{"formula": "PdMoSi", "sg": "F-43m", "xc": "DFT (r2SCAN)", "volume [Å³ per atom]": 17}
{"formula": "wurtzite BN", "case": "+2% uniaxial deformation along [1-100]", "experiment": "unstrained BN (hexagonal, AA' stacking, P63/mmc): highest zone-centre phonon = 1367 cm⁻¹ (infrared spectroscopy)", "xc": "DFT (LDA)", "remark": "without LO-TO splitting", "top optical phonon [cm⁻¹]": 1123}
{"formula": "InGa2Al3Sb6", "sg": "Pm", "xc": "PET-OMat-S+D3(BJ) (machine-learned potential)", "remark": "without LO-TO splitting", "top optical phonon [cm⁻¹]": 326}
{"formula": "Ru2CaSrO6", "sg": "Amm2", "xc": "DFT (PBEsol)", "longest distance from O to its first shell of neighbours [Å]": 2.027}
{"formula": "Al2Ga2N3Sb", "sg": "Pm", "case": "lattice fixed to that of Ga2Al2N3As", "xc": "DFT (PBEsol)", "density of states within about 0.2 eV of the Fermi level [states/eV per atom]": 0.162}
{"formula": "WNbO4", "sg": "Cmmm", "case": "+0.75% uniaxial deformation along [100]", "xc": "DFT (PBEsol)", "volume [Å³ per atom]": 11}
{"formula": "Na2CO3", "sg": "C2/m", "case": "+1% uniaxial deformation along [001]", "xc": "HSE06@PBE", "theoretical band gap [eV]": 5.9}
{"formula": "4H-SiC", "case": "biaxial ε_∥ = +0.8%, (0001) plane", "experiment": "unstrained SiC (4H polytype, P63mc): band gap = 3.26 eV", "xc": "GFN1-xTB (tight binding)", "theoretical band gap [eV]": 2.5}
{"formula": "cubic perovskite CaCsF3", "sg": "Pm-3m", "experiment": "bulk modulus = 50.9 GPa (from measured elastic constants)", "xc": "DFT (r2SCAN)", "bulk modulus [GPa]": 56}
{"formula": "MoTe2", "case": "two-dimensional structure", "xc": "HSE06@PBE", "electron affinity [eV]": 3.4}
{"formula": "AlRuLa2O6", "sg": "P4/mmm", "case": "at 3 GPa", "xc": "DFT (PBEsol)", "change in volume [%]": -1.375}
{"formula": "In2GeSnO7", "sg": "Cm", "xc": "HSE06@PBE", "theoretical smallest direct gap [eV]": 3.480}
{"formula": "Ta2MoVC4", "sg": "C2/m", "case": "+2% biaxial strain in the (001) plane", "xc": "DFT (r2SCAN)", "density of states within about 0.2 eV of the Fermi level [states/eV per atom]": 0.398, "energy relative to the unstrained cell [meV/atom]": 16.72, "mean in-plane stress, positive in tension [GPa]": 12.44}
{"formula": "WS2", "sg": "Pa-3", "case": "at 1 GPa", "xc": "DFT (PBEsol)", "density of states within about 0.4 eV of the Fermi level [states/eV per atom]": 1.016}
{"formula": "Ge2STe", "sg": "Cm", "case": "(001)-plane biaxial strain: +2%, cell clamped out of plane", "xc": "DFT (r2SCAN)", "hole mass (harmonic mean over directions) [m_e]": 0.323, "energy relative to the unstrained cell [meV/atom]": 4.063, "mean in-plane stress, positive in tension [GPa]": 1.392}
{"formula": "Mo3TiS6Se2", "case": "two-dimensional structure, +2% in-plane biaxial strain", "xc": "hybrid DFT (HSE06)", "remark": "doubtful: the step to a band edge, which was taken from another method's bands, may not hold here", "theoretical smallest direct gap [eV]": 0.546}